Calculated properties

Crystal; Symmetry; Case; Functional; Result; expt.
GaIn3Te2Se2; P3m1; +2% strain along [1-100], no Poisson relaxation; PBE+D3(BJ); "strain energy E_s 1.946 meV per atom; uniaxial stress (+ tensile, − compressive) 1.200 GPa"; -
LiNbO2S; Cc; +1.5% biaxial strain in the (001) plane; r2SCAN; theoretical E_g^dir 1.050 eV; -
Ti3SeS5; -; two-dimensional (2D) nanosheet, lattice parameters set to Hf3SeS5 values; MS2; theoretical E_g^dir 0.839 eV; -
omega-Zr; -; -; PBEsol; Debye temperature from elastic constants 306.2 K; Debye temperature = 306.1 K (polycrystal, from elastic constants, from ultrasonic speeds at about 7-11 GPa)